Computed values

matlockite (PbClF) (#129) | DD-RSH-CAM with spin-orbit coupling | calculated band gap: 5.10 eV; vs experiment: band gap = 5.2 eV (single crystal, reflection spectroscopy)
V$_{2}$Mg$_{3}$Li$_{4}$N$_{6}$ (#12) | HSE06 | calculated band gap: 1.88 eV
FeRe2O8 (C2/m) | HSE06 | calculated band gap: 2.62 eV
Bi$_{4}$V$_{3}$CsSb (#191) | r2SCAN | calculated band gap: 0.00 eV
α-CoV2O6 (C2/m) | r2SCAN | calculated band gap: 1.34 eV
HfHgF$_{6}$ (#163) | HSE06 with spin-orbit coupling | calculated band gap: 5.65 eV
LiBF$_{4}$ (#20) | r2SCAN | calculated band gap: 9.31 eV
ThTe$_{3}$ (#11) | vdW-DF-cx | calculated band gap: 0.24 eV